Task: estimate the HSE06 hybrid DFT result for BiCu5S4 (Pmmn).
Answer: calculated minimum direct energy gap 0.72 eV, calculated energy gap including spin-orbit interaction 0.44 eV and calculated direct band gap with SOC 0.63 eV

Task: estimate the HSE06 hybrid DFT result for Li6PuO6 (R-3m).
Answer: calculated minimum direct energy gap 2.94 eV

Task: estimate the r2SCAN meta-GGA result for monoclinic BaBiBS4 (P21/m, No. 11).
Answer: calculated minimum direct energy gap 2.20 eV and calculated energy gap including spin-orbit interaction 1.70 eV
Experiment gives BaBiBS4 (C2/m) a band gap of 2.34 eV (experimental value quoted from Geng et al.).

Q: What does HSE06 hybrid DFT give for trigonal Cs2PdPoO6 (P-3m1, No. 164)?
A: The calculated minimum direct energy gap is 3.36 eV, the calculated energy gap including spin-orbit interaction is 3.36 eV and the calculated direct band gap with SOC is 3.36 eV.